[a model fitted to full electron-phonon transport (PBEsol, on bands fitted to HSE06's, with spin-orbit coupling)] trigonal In2GaAlTe4 (indium gallium aluminum telluride) (P3m1, no. 156), carriers: holes: maximum p-type power factor (direction-averaged, from a model fitted to full matrix elements) = 6.9 μW/(cm K²)
[PBEsol] tetragonal CoAl4Ge (cobalt aluminum germanide) (I4/mcm, no. 140): magnetization M = 0.00 Bohr magnetons per atom
[r2SCAN] monoclinic Sr4Ag2HgCd3V6O24 (C2/c, no. 15), temperature: 300: r2SCAN Boltzmann-transport lattice thermal conductivity κl along the best-conducting direction at 300 K = 1.05 W m⁻¹ K⁻¹, isotropic average of the lattice thermal conductivity tensor at 300 K without isotopic disorder (phonon Boltzmann equation, r2SCAN meta-GGA) = 0.99 W m⁻¹ K⁻¹, four-phonon scattering fraction for heat-carrying modes at 300 K from the Boltzmann transport equation with r2SCAN = 17.7 %, r2SCAN BTE mean free path Λ50 at 50% thermal conductivity accumulation at 300 K = 2.3 nm, κph,a (300 K, r2SCAN BTE) = 1.05 W m⁻¹ K⁻¹, κ_lat,b (300 K, BTE, r2SCAN) = 1.04 W m⁻¹ K⁻¹
[Boltzmann equation in r2SCAN+rVV10] rhombohedral SnSb2Te4 (R3m, no. 160): relative coherence contribution to the lattice thermal conductivity at 300 K (BTE, r2SCAN) = 11.89 %, mean relative phonon linewidth at 300 K (BTE, r2SCAN) = 2.73 %
[HSE06] monoclinic Sc2Ti2O7 (scandium titanium oxide) (C2/m, no. 12): formation energy = -3.39 eV/atom
[r2SCAN+U] monoclinic TaW5O18(NO2) (Cm, no. 8): D_calc = 6.52 g cm⁻³, energy relative to competing phases = 24 meV per atom
[PBEsol] tetragonal SrCuAl3 intermetallic (I4mm, no. 107): ρ(300 K) = 10.7 uOhm cm
[r2SCAN+rVV10] monoclinic Cs2CdGeTe4(100) slab (C2, no. 5): surface energy σ = 0.25 J/m^2
[vdW-DF-cx] NbGeSb (P4/nmm): formation energy = -0.39 eV/atom
[Boltzmann equation in r2SCAN] cubic Zr3SnO8 (zirconium tin oxide) (P-43m, no. 215): relative coherence contribution to the lattice thermal conductivity at 300 K (BTE, r2SCAN) = 16.07 %, max-to-min anisotropy ratio of the phonon thermal conductivity at 300 K from r²SCAN BTE calculations = 1.00, smallest principal value of the lattice thermal conductivity tensor at 300 K calculated with the r²SCAN functional = 4.20 W m⁻¹ K⁻¹, mean relative phonon linewidth at 300 K (BTE, r2SCAN) = 3.52 %, isotropic average of the lattice thermal conductivity tensor at 300 K (Boltzmann transport, r2SCAN meta-GGA) = 4.17 W m⁻¹ K⁻¹
[r2SCAN] hexagonal NiSc5N4 (nickel scandium nitride) (P63/mmc, no. 194): D_calc = 4.52 g cm⁻³, energy relative to competing phases = 101 meV per atom, cohesive energy of the solid = 6.13 eV/atom, density of states at the Fermi level = 0.16 per eV per atom
[HSE06] orthorhombic BaCdO2 (barium cadmium oxide) (Pnma, no. 62): computed band gap = 2.34 eV
[r2SCAN+rVV10] orthorhombic Cu2Se3 (copper selenide) (Fdd2, no. 43): formation energy = -0.06 eV/atom
[r2SCAN] orthorhombic SrPbAl4O8 (strontium lead aluminum oxide) (Pmn21, no. 31): magnetization M = 0.00 Bohr magnetons per atom
[HSE06] InAl2BiSb2 (P-4m2): computed band gap = 0.90 eV
[r2SCAN] trigonal BaGa2H (barium gallium hydride) (P3m1, no. 156): V/N = 21.6 Å³ per atom
[r2SCAN] triclinic ZnZr2WO8 (zinc zirconium tungsten oxide) (P-1, no. 2), (1-10) facet: surface energy σ = 0.87 J/m^2
[rev-vdW-DF2] BaCa2Bi3 (Pmmm): D_calc = 7.09 g cm⁻³, energy relative to competing phases = 64 meV per atom, density of states at the Fermi level = 0.33 per eV per atom
[r2SCAN+rVV10] trigonal TmAgTe2 (thulium silver telluride) (P3m1, no. 156): D_calc = 7.23 g cm⁻³, energy relative to competing phases = 38 meV per atom [measured: density 7.93 g/cm³ (trigonal, CuScS2 type, X-ray)]
[r2SCAN+U] triclinic Fe5NbO10 (iron niobium oxide) (P-1, no. 2): V/N = 10.8 Å³ per atom
[r2SCAN+rVV10] monoclinic K3AgAl4O8 (potassium silver aluminum oxide) (P21/c, no. 14): D_calc = 3.52 g cm⁻³, energy relative to competing phases = 29 meV per atom, cohesive energy of the solid = 5.40 eV/atom
[r2SCAN] tetragonal Zr4Mo3Re3Tc2 intermetallic (P4/mmm, no. 123): formation energy = -0.23 eV/atom
[r2SCAN+rVV10] rock salt InSe (Fm-3m, no. 225): formation energy = -0.56 eV/atom [measured: InSe (R3m): formation enthalpy -118 kJ/mol, or -0.611 eV per atom (at 298 K)]
[Meep, on r2SCAN with the gap of HSE06] SrZnOS (R3m): wire-grid polarizer extinction ratio at 193 nm = 34.1 dB, wire-grid transmittance T at λ = 193 nm = 23 %
[r2SCAN] rhombohedral Sr3Ca3Pb2O8 (strontium calcium lead oxide) (R3m, no. 160), (01-12) facet (remark: may be polar): surface energy σ = 0.47 J/m^2
[r2SCAN] triclinic Sr2ZrTi(BO3)4 (P-1, no. 2): shear modulus = 50 GPa, modulus of elasticity = 132 GPa
[r2SCAN] In3S2 (C2/m): shear modulus = 11 GPa, modulus of elasticity = 27 GPa
[r2SCAN+U] rhombohedral LiMnF3 (lithium manganese fluoride) (R3c, no. 161): bulk modulus = 62 GPa
[Boltzmann equation in the hybrid HSE06] triclinic Ag2BeSiO4 (P1, no. 1), temperature: 300: Tr(κph)/3 at 300 K at the HSE06 level = 2.19 W m⁻¹ K⁻¹, lowest principal lattice thermal conductivity (LTC) at 300 K from an HSE06 phonon BTE calculation = 2.03 W m⁻¹ K⁻¹, lattice thermal conductivity anisotropy ratio κ_max/κ_min at 300 K (BTE, HSE06) = 1.16, mean fractional phonon linewidth ⟨Γ/ω⟩ at T = 300 K from HSE06 = 3.8 %, HSE06 BTE fraction of phonon thermal conductivity arising from intermode tunneling at 300 K = 29.94 %
[r2SCAN] tetragonal YPd2B2C(213) slab (I4/mmm, no. 139): electron work function = 3.80 eV
[r2SCAN] tetragonal BaCr2P2 (barium chromium phosphide) (I4/mmm, no. 139): bulk modulus = 61 GPa
[r2SCAN+rVV10] monoclinic Cs3AlBi2 intermetallic (P21/c, no. 14): V/N = 47.3 Å³ per atom